First-principles data

OFR2 predicts that LiHf2Cl6 [P-31m] (at 1.5 GPa) has an electronic DOS in a window of about ±0.2 eV centered on the Fermi energy of 0.763 states/eV per atom.
DFT-r2SCAN gives cubic BaSrAgBi [F-43m] (under biaxial strain of +1% in the (111) plane) a volume of 35.3 Å^3/atom.
EAM (force field) gives Pt2NiCu9 [Cmmm] (+4.5% biaxial strain in the (001) plane) a strain energy of 14.37 meV per atom and an average in-plane normal stress (+ tensile, − compressive) of 3.632 GPa.
optPBE-vdW predicts that tetragonal Zr₂TaMn₃ [P4/mmm] (under uniaxial strain of -0.8% in the [001] direction) has an electronic DOS in a window of about ±0.2 eV centered on the Fermi energy of 1.055 states/eV per atom, a largest atomic spin magnetic moment of 0.000 μB, a strain energy of 0.798 meV per atom and a longitudinal stress in uniaxial tension (+) or compression (−) of -2.143 GPa.
DFT (LDA) predicts that rhombohedral VPbO₂ [R-3m] (↑↑↓↓) has an electronic DOS in a window of about ±0.4 eV centered on the Fermi energy of 0.894 states/eV per atom and a largest atomic spin magnetic moment of 1.226 μB.
DFT-r2SCAN gives Pb2Sn2HgS5 [Cm] (Cm order with 38% unlike pairs) a computed E_gap of 0.82 eV.
DFT-r2SCAN predicts that triclinic CuMnO₂ [P-1] has a longest Mn–neighbour distance in the first coordination sphere of 1.938 Å.
DFT-PBEsol gives trigonal CsLuZnF₆ [P312] (same cell size and shape as CsScZnF₆) a shear modulus (VRH average) of 11.37 GPa, a Young's modulus (Voigt–Reuss–Hill average) of 31.32 GPa, a second-order elastic constant C11 of 65.34 GPa, a second-order elastic constant C12 of 44.20 GPa and a second-order elastic constant C13 of 31.02 GPa.
DFT-PBEsol predicts that monoclinic Sb₇O₅F₁₁ [C2] has a lattice constant a of 13.91 Å, a b of 5.449 Å, a lattice parameter c of 8.986 Å, a crystal density of 5.631 g/cm3, a mean distance to the closest neighbouring atom of 2.082 Å and an angle β between the conventional lattice vectors a and c of 98.74 degrees.
BLYP predicts that orthorhombic BaCu₂O₃ [Cmmm] (remark: doubtful: it includes the strain energy of another functional's geometry) has a formation energy from the elements of -1.38 eV atom⁻¹.
MS-PBEl predicts that orthorhombic hafnium(IV) oxide [Pbcn] (under uniaxial strain of +1.5% in the [001] direction) has a hole effective mass (harmonic mean over directions) of 3.137 m_0, a strain energy of 1.820 meV per atom and a longitudinal stress in uniaxial tension (+) or compression (−) of 3.394 GPa.
rigid-ion Morse (force field) predicts that cubic SrSnO3 [Pm-3m] (+3% biaxial strain in the (111) plane) has a volume of 14.0 Å^3/atom. In the lab, unstrained SrSnO3 (Pnma) shows a volume of 13.07 Å³/atom (diffraction).
HSE12s gives triclinic manganese fluorotitanate [P-1] (under biaxial strain of -2% in the (010) plane) a magnetization M of 0.00 μ_B/atom.
PBEsol+DMFT gives cubic Co₇Al [Fm-3m] (under biaxial strain of +2.25% in the (001) plane) a largest paramagnetic-state d-shell local moment at long times of 0.660 μB, a maximum instantaneous local moment of a d shell of 1.621 μB and a mass enhancement m*/m of 1.954.
r2SCAN+D3(BJ) gives triclinic C₇H₅NS₅ [P-1] a volume of 13.7 Å^3/atom.
r2SCAN+rVV10 gives Sn8SiC7 [P3m1] (at 2 GPa) a volume of 17.0 Å^3/atom.
MS-B86bl predicts that tetragonal HfZrSnO₆ [I4mm] has an electron effective mass of 0.32 m_0.
DFT-PBEsol predicts that Be2Ag4SiGeTe8 [Amm2] has a volume of 27.7 Å^3/atom.
r2SCAN-L predicts that Ti5Ir4Al [P4/mmm] has an electronic DOS in a window of about ±0.2 eV centered on the Fermi energy of 1.103 states/eV per atom.
DFT-PBEsol gives Ta7Ni [I4/mmm] a second-order elastic constant C33 of 273.6 GPa, a second-order elastic constant C44 of 84.98 GPa, an isotropic Poisson ratio (VRH) of 0.344, an isotropic aggregate VP of 4.337 km/s, a transverse wave speed cT in a polycrystalline solid of 2.115 km/s and a Debye temperature derived from elastic moduli of 276.2 K.
DFT-r2SCAN predicts that In5GaP4Sb2 [Cm] has a volume of 27.6 Å^3/atom.
rev-vdW-DF2 predicts that monoclinic MoSbBi [C2/m] (remark: doubtful: it relaxed to a cell whose proportions differ from the given one's by over 8%) has an electronic DOS in a window of about ±0.2 eV centered on the Fermi energy of 0.559 states/eV per atom.
rev-vdW-DF2 gives Ti5S4Se6 [Cm] (Cm order with 50% unlike pairs) a computed E_gap of 0.00 eV.
DFT-r2SCAN predicts that BaNbB4 [P6/mmm] has a formation energy from the elements of -0.35 eV atom⁻¹.